Calculated properties

Experiment gives Zn0.5Mn0.5Se (alloy, wurtzite, P63mc) a density of 4.7869 g/cm³ (X-ray density, X-ray diffraction). When manganese zinc selenide (MnZnSe2) [#156] is calculated with PBEsol, the unit-cell parameter a is 4.042 angstrom, the c is 6.642 angstrom, the density ρ is 4.918 g/cm³, the mean NN distance is 2.462 angstrom and the minimum interatomic distance is 2.442 angstrom.
We ran PBEsol on a tungsten dopant on a niobium site in niobium molybdenum nitride (NbMo3N4) [#187] (1 of 4 replaced) and found that its unit-cell parameter a is 2.853 angstrom, its c is 11.33 angstrom, its average bond length at the dopant site (6 nearest neighbors) is 2.148 angstrom and its relative change in volume per atom is -0.403 %.
When GeTe (Fm-3m) is measured, a = 6.01 Å (rocksalt) and the density is 6.16 g/cm³ (cubic, 298 K). When cubic GeTe [#225] is calculated with PBEsol, the unit-cell parameter a is 5.893 angstrom and the density ρ is 6.499 g/cm³.
When a copper dopant on a cobalt site (next to 4 Co, 4 Ni and 4 Pt) in FeCo3PtNi3 intermetallic [#115] (1 of 12 replaced) is calculated with PBEsol, the unit-cell parameter a is 3.574 angstrom, the c is 6.997 angstrom, the average bond length at the dopant site (12 nearest neighbors) is 2.555 angstrom and the relative change in volume per atom is 0.274 %.
We ran PBE on MnNiSeTe [#156] (remark: doubtful) and found that its unit-cell parameter a is 3.895 angstrom, its c is 5.738 angstrom, its density ρ is 7.053 g/cm³, its mean NN distance is 2.625 angstrom and its minimum interatomic distance is 2.606 angstrom.
We ran PBEsol on an antimony dopant on a tin site (site 1 of 2) in tin silicide (SnSi2) [#156] (25% Sb-doped) and found that its unit-cell parameter a is 4.116 angstrom, its c is 10.05 angstrom, its average bond length at the dopant site (4 nearest neighbors) is 2.591 angstrom and its relative change in volume per atom is 0.169 %.
When an yttrium dopant on a magnesium site (site 2 of 3) in magnesium zinc oxide (Mg3Zn5O8) [#6] (1 of 6 replaced) is calculated with PBEsol, the unit-cell parameter a is 7.695 angstrom, the b is 3.322 angstrom, the c is 7.702 angstrom, the average bond length at the dopant site (4 nearest neighbors) is 2.133 angstrom and the relative change in volume per atom is 3.404 %.
We ran rev-vdW-DF2 on Ge4SSe3 [#6] and found that its unit-cell parameter a is 4.372 angstrom, its b is 3.840 angstrom, its c is 10.88 angstrom and its ∠(a, c) of the conventional cell is 90.36 °.
We ran r²SCAN on a nickel dopant on a palladium site in LiPdAl2 intermetallic [#225] (25% Ni-doped) and found that its unit-cell parameter a is 6.003 angstrom, its average bond length at the dopant site (8 nearest neighbors) is 2.529 angstrom and its relative change in volume per atom is -2.731 %.
We ran PBE+D3(BJ) on an arsenic dopant on a sulfur site (site 1 of 3) in WMoS3Te [#187] (1 of 18 replaced) and found that its unit-cell parameter a is 3.230 angstrom, its c is 24.93 angstrom, its average bond length at the dopant site (3 nearest neighbors) is 2.540 angstrom and its relative change in volume per atom is -0.353 %.
We ran r²SCAN+D3(BJ) on zinc tin oxide (ZnSn3O4) [#107] and found that its unit-cell parameter a is 5.367 angstrom, its c is 9.287 angstrom, its density ρ is 6.028 g/cm³, its mean NN distance is 2.075 angstrom and its avg. interlayer spacing is 4.643 angstrom.
When scandium yttrium nitride (Sc4YN5) [#12] is calculated with r²SCAN, the unit-cell parameter a is 10.75 angstrom, the b is 3.240 angstrom and the c is 7.952 angstrom.
When an iron dopant on an aluminum site in PtCuAl4 intermetallic [#97] (1 of 16 replaced) is calculated with PBE, the unit-cell parameter a is 6.108 angstrom, the c is 4.985 angstrom, the average bond length at the dopant site (15 nearest neighbors) is 2.949 angstrom and the relative change in volume per atom is -1.077 %.
When a sulfur dopant on a carbon site (site 1 of 3) in Ti6C5N [#12] (1 of 15 replaced) is calculated with LDA, the unit-cell parameter a is 5.254 angstrom, the b is 9.077 angstrom, the c is 5.243 angstrom, the average bond length at the dopant site (6 nearest neighbors) is 2.281 angstrom and the relative change in volume per atom is 2.590 %.
We ran PBE on a germanium dopant on a gallium site in indium gallium aluminum oxide (InGaAl2O6) [#146] (1 of 4 replaced) and found that its unit-cell parameter a is 5.102 angstrom, its c is 13.62 angstrom, its average bond length at the dopant site (6 nearest neighbors) is 2.000 angstrom and its relative change in volume per atom is 1.047 %.
We ran r²SCAN on a cadmium dopant on an aluminum site (site 5 of 6) in Al6P2AsSb3 [#25] (1 of 24 replaced) and found that its unit-cell parameter a is 4.141 angstrom, its b is 4.124 angstrom, its c is 17.74 angstrom, its average bond length at the dopant site (4 nearest neighbors) is 2.750 angstrom and its relative change in volume per atom is 0.529 %.
When Sb4SSe3I4 [Pm] is calculated with PBE+D3(BJ), the unit-cell parameter a is 8.587 angstrom, the b is 4.096 angstrom and the c is 10.32 angstrom.
We ran PBE on a zirconium dopant on an yttrium site in YCoGa5 intermetallic [#123] (1 of 4 replaced) and found that its unit-cell parameter a is 4.204 angstrom, its c is 6.786 angstrom, its average bond length at the dopant site (12 nearest neighbors) is 2.942 angstrom and its relative change in volume per atom is -1.765 %.
Experimentally, LiGaMo2O8 (P-1) has a = 6.723, b = 7.098, c = 7.258 Å (single crystal, 293 K, single-crystal diffraction, on the paper's own axes). We ran PBEsol on lithium gallium molybdenum oxide (LiGaMo2O8) [#2] and found that its unit-cell parameter a is 6.720 angstrom, its b is 7.155 angstrom and its c is 7.193 angstrom.
We ran PBE on a cadmium dopant on a bismuth site in copper bismuth antimonide (Cu2BiSb) [#187] (-2% equibiaxial strain parallel to (0001), Cd doping level 12.5%) and found that its unit-cell parameter a is 4.224 angstrom, its c is 5.265 angstrom, its average bond length at the dopant site (6 nearest neighbors) is 2.756 angstrom and its relative change in volume per atom is -0.969 %.
When tungsten molybdenum telluride (WMoTe4) [#164] is calculated with rVV10, the unit-cell parameter a is 3.598 angstrom and the c is 28.48 angstrom.
Experimentally, NiAl (Pm-3m) has a = 2.88 Å. When CsCl-type NiAl is calculated with r²SCAN, the unit-cell parameter a is 2.861 angstrom.
As measured, unstrained ZnS (4H, P63mc) has a = 3.81, c = 12.46 Å. When 4H-ZnS (at a (0001) biaxial strain of +1.6%) is calculated with PBEsol, the unit-cell parameter a is 3.847 angstrom and the c is 12.28 angstrom.
When Al substituting for Ge in Ni2GeO4 [I41/amd] (1 in 4) is calculated with r²SCAN, the unit-cell parameter a is 5.780 angstrom, the c is 8.231 angstrom, the average bond length at the dopant site (4 nearest neighbors) is 1.801 angstrom and the relative change in volume per atom is -1.210 %.
When a copper dopant on a nickel site in Y2PdNiBi2 intermetallic [#160] (1 of 4 replaced) is calculated with r²SCAN, the unit-cell parameter a is 4.666 angstrom, the c is 22.82 angstrom, the average bond length at the dopant site (8 nearest neighbors) is 2.871 angstrom and the relative change in volume per atom is 0.913 %.
In the lab, YZnAsO (P4/nmm) shows a = 3.942, c = 8.84 Å (single crystal, single-crystal X-ray diffraction). We ran PBE on YZnAsO [#129] and found that its unit-cell parameter a is 3.958 angstrom, its c is 8.930 angstrom, its density ρ is 5.822 g/cm³, its mean NN distance is 2.410 angstrom and its minimum interatomic distance is 2.253 angstrom.
We ran PBEsol on RuAsN [#31] and found that its unit-cell parameter a is 2.826 angstrom, its b is 5.572 angstrom, its c is 4.688 angstrom, its density ρ is 8.547 g/cm³, its mean NN distance is 1.968 angstrom and its minimum interatomic distance is 1.913 angstrom.
When a germanium dopant on a phosphorus site in NaCl-type ErP (12.5% Ge-doped) is calculated with PBE (remark: doubtful: the cells may be in different spin or electronic states, so their differences needn't come from the stated change), the unit-cell parameter a is 5.672 angstrom, the average bond length at the dopant site (6 nearest neighbors) is 2.897 angstrom and the relative change in volume per atom is 1.447 %.
When AgInS2 (I-42d) is measured, a = 5.828, c = 11.19 Å (chalcopyrite, 298 K, low-temperature form). We ran r²SCAN on chalcopyrite AgInS2 and found that its unit-cell parameter a is 5.894 angstrom and its c is 11.32 angstrom.
Experimentally, V2CP (P63/mmc) has a = 3.076, c = 10.915 Å (293 K, powder XRD) and a density of 5.38 g/cm³ (theoretical density from lattice parameters). We ran PBEsol on V2CP MAX phase [#194] and found that its unit-cell parameter a is 3.034 angstrom, its c is 10.81 angstrom, its density ρ is 5.583 g/cm³, its mean NN distance is 2.136 angstrom and its minimum interatomic distance is 2.048 angstrom.
We ran PBEsol on a nitrogen dopant on an oxygen site (site 4 of 4) in yttrium tantalum niobium oxide (Y2TaNbO8) [#5] (1 of 16 replaced) and found that its unit-cell parameter a is 7.020 angstrom, its b is 10.93 angstrom, its c is 5.063 angstrom, its mean nearest-neighbor distance dNN of the dopant site is 1.928 angstrom and its relative change in volume per atom is 0.787 %.
We ran PBE on Al2AsSb [#156] and found that its unit-cell parameter a is 4.216 angstrom, its c is 6.949 angstrom, its density ρ is 3.891 g/cm³, its mean NN distance is 2.544 angstrom and its minimum interatomic distance is 2.497 angstrom.